Formula, Symmetry, Case, Theory, Atomic volume [Å³/atom], experiment
cubic perovskite CaHfO3, "Pm-3m, No. 221", -, GGA-PBE, 14, -
Zn4S3Te, Cm, at 2 GPa, GGA-PBE, 22, -
Zr3WGe3Si5, P2, -, GGA-PBE, 16, -
rutile HfO2, P42/mnm, -, DFT-LDA, 12, HfO2 (P21/c): volume 11.53 Å³/atom (diffraction)
cubic In3La, "Pm-3m, No. 221", -, GGA-PBEsol, 26, -
RbH8InN4, P4/n, -1.5% biaxial strain in the (001) plane, PET-MAD-S 1.6+D3(BJ) (machine-learned potential), 11, -
monoclinic CHfNTi, "Cm, No. 8", -, GGA-PBE, 11, -
rock-salt GaP, -, -, GFN1-xTB (tight binding), 19, GaP (F-43m): volume 20.24 Å³/atom (diffraction)
Li2RhAl, F-43m, -, PET-MAD-S 1.6 (machine-learned potential), 13, volume 13.57 Å³/atom (diffraction)
orthorhombic CoGeNiSi, "Pmm2, No. 25", "(100) biaxial strain, ε = -2%", GGA-PBEsol, 12, -
orthorhombic CdMg3S2Te2, "Cmm2, No. 35", -, GGA-PBEsol, 28, -
trigonal Br3Cl3HfZr, "P31m, No. 157", at 1 gigapascals, DFT-LDA, 25, -
Co2SiGe, Pmc21, -0.8% uniaxial strain along [100], GGA-PBE, 12, -
orthorhombic AlGaTa2, "Cmmm, No. 65", -, GGA-PBE, 17, -
TiIrCo2, P4/mmm, -1% biaxial strain in the (110) plane, GGA-PBEsol, 12, -
ZrHf2SiO8, Pm, -, GGA-PBEsol, 11, -